Simulation summary

| compound | space group | case | functional | remark | result | measured |
|---|---|---|---|---|---|---|
| WMoGe2Si2 | Amm2 | under biaxial strain of +3% in the (001) plane | r²SCAN | doubtful | electronic density of states near the Fermi level (within about 0.2 eV) 0.095 states/eV per atom | - |
| potassium beryllium cobalt fluoride KBe3CoF9 | P-6c2 | - | PBE+U | - | unit-cell parameter a 6.697 angstrom; c-axis lattice parameter 9.729 angstrom | - |
| magnesium cadmium gallium oxide MgCdGa4O8 | F-43m | -2% uniaxial deformation along [110] | MACE-MPA-0 (machine-learned potential) | - | strain-induced change in total energy 2.506 meV atom⁻¹; applied uniaxial stress (σ > 0 for tension) -3.545 GPa | - |
| cubic BaSnO3 | Pm-3m | initial symmetry P4mm | PBE0 | - | computed band gap E_g 3.26 eV | band gap 3.1 eV (perovskite) |
| magnesium zinc oxide Mg2Zn3O5 | R3m | - | GGA-PBE | - | directionally averaged hole effective mass (harmonic mean) 0.740 m_e | - |
| sodium niobium nitride NaNbN2 | R-3m | -1% uniaxial deformation along [1-100] | optB88-vdW | - | atomic volume 12.0 A^3/atom | - |
| Li3La | P4/mmm | - | r²SCAN | - | electronic density of states near the Fermi level (within about 0.2 eV) 1.475 states/eV per atom; mean Fermi speed 1.887 10⁵ m/s | - |
| GeSc2S4 | I-4m2 | - | B3PW91 | - | computed band gap E_g 1.67 eV | - |
| Nb-Mn-Co-Ga compound NbMnCoGa | F-43m | - | GGA-PBEsol | - | crystallographic density D_x 9.066 g cm⁻³; mean nearest-neighbour distance 2.543 angstrom; unit-cell parameter a 5.873 angstrom; mean distance d_avg of the 8 nearest atoms from the Ga site 2.543 angstrom | - |
| Ca5CdO6 | Cm | - | MACE-MPA-0 (machine-learned potential) | - | G_Hill 29.33 GPa; Young's modulus (Voigt–Reuss–Hill average) 78.38 GPa; Voigt-Reuss-Hill Poisson ratio ν_VRH 0.336; polycrystalline longitudinal sound velocity 5.910 km/s; isotropic aggregate V_S 2.935 km/s; θ_D from elastic constants 384.3 K | - |
| vanadium tungsten nitride VWN2 | P-6m2 | - | GGA-PBE | - | unit-cell parameter a 2.830 angstrom; c-axis lattice parameter 5.503 angstrom; crystallographic density D_x 11.43 g cm⁻³; mean nearest-neighbour distance 2.126 angstrom | - |
| zirconium titanium sulfide ZrTiS4 | P-3m1 | under biaxial strain of -1.2% in the (0001) plane | MACE-MPA-0+D3(BJ) (machine-learned potential) | - | atomic volume 20.3 A^3/atom | - |
| arsenopyrite (FeAsS) | - | under biaxial strain of -1.5% in the (100) plane | HSEsol | doubtful | computed band gap E_g 1.37 eV | unstrained FeAsS (P21/c): band gap 0.78 eV |
| In2AlAs2Sb | Imm2 | - | GGA-PBEsol | - | atomic volume 28.4 A^3/atom | - |
| GaSe | - | sheet | HSE | - | ionization potential 6.37 eV | - |
| Ag-Cu-Sn compound Ag2CuSn | Pm | - | MACE-MPA-0 (machine-learned potential) | - | G_Hill 18.47 GPa; Young's modulus (Voigt–Reuss–Hill average) 51.12 GPa; Voigt-Reuss-Hill Poisson ratio ν_VRH 0.384; polycrystalline longitudinal sound velocity 3.258 km/s; isotropic aggregate V_S 1.412 km/s; θ_D from elastic constants 181.7 K | - |
| sodium manganese fluoride NaMnF4 | P21/c | under biaxial strain of +2% in the (001) plane | PET-OMat-S (machine-learned potential) | - | strain-induced change in total energy 2.481 meV atom⁻¹; average in-plane stress (σ_xx + σ_yy)/2 (tensile > 0) 1.418 GPa | - |
| HfZr2N3 | Cm | - | PET-OMAD-S (machine-learned potential) | without LO-TO splitting | highest Γ-point phonon frequency 636 cm⁻¹ | - |
| calcium zirconium titanium oxide Ca2ZrTiO6 | P4mm | - | SCAN | - | conduction-band effective mass 0.82 m_e | - |
| Si2CGe | P3m1 | at a pressure of 8 GPa | GFN1-xTB (tight binding) | doubtful: it relaxed to a cell whose proportions differ from the given one's by over 8% | atomic volume 15.6 A^3/atom | - |
| tin lead hafnium oxide SnPbHf2O6 | Amm2 | under biaxial strain of +2% in the (010) plane | HSE06@PBE | - | computed band gap E_g 3.33 eV | - |
| scandium chloride ScCl3 | R-3 | under biaxial strain of +1.5% in the (0001) plane | PET-OMat-S+D3(BJ) (machine-learned potential) | - | strain-induced change in total energy 2.101 meV atom⁻¹; average in-plane stress (σ_xx + σ_yy)/2 (tensile > 0) 0.848 GPa | - |
| B2 MgY | Pm-3m | - | PET-MAD-S 1.6 (machine-learned potential) | - | atomic volume 27.8 A^3/atom | volume 27.20 Å³/atom (diffraction) |
| sodium bismuth selenide Na3BiSe3 | P213 | at a pressure of 1 GPa | PBE+D3(BJ) | - | directionally averaged hole effective mass (harmonic mean) 1.832 m_e | - |